First-principles data

HSE06 run on alpha-lithium boron nitride finished: calculated VBM–CBM gap = 4.67 eV
r2SCAN run on Ga5Ag3La2 (Ibam, #72) finished: calculated VBM–CBM gap = 0.00 eV
HSE06 run on RuSc2Si2 (P4/mbm, #127) finished: calculated VBM–CBM gap = 0.00 eV
r2SCAN run on Zr6ON (P-31c, #163) finished: calculated VBM–CBM gap = 0.00 eV
HSE06 run on K6CoSe4 (P63mc) finished: calculated VBM–CBM gap = 2.64 eV
HSE06 run on CuPbK2F8 (P-1, #2) finished: calculated VBM–CBM gap = 3.91 eV
HSE06 run on Rb2TcI4Br2 (I4/mmm) finished: calculated VBM–CBM gap = 1.86 eV
GW (G0W0 from r²SCAN) run on Ruddlesden-Popper strontium orthostannate (I4/mmm, #139) finished: calculated VBM–CBM gap = 5.16 eV [observed: Sr2SnO4 (Cmce): optical gap = 4.6 eV (roughly, at an unstated temperature, by optical absorption)]
r²SCAN+U run on Fr2PuO2Br4 (P21/c) finished: calculated VBM–CBM gap = 1.41 eV
r2SCAN run on TiCaGeO5 (C2/c, #15) finished: calculated VBM–CBM gap = 3.27 eV
HSE06 run on C13H12ClNO2 (P-1, #2) finished: calculated VBM–CBM gap = 3.78 eV
HSE06 run on Sr2AmO4 (Pbam) finished: calculated VBM–CBM gap = 2.80 eV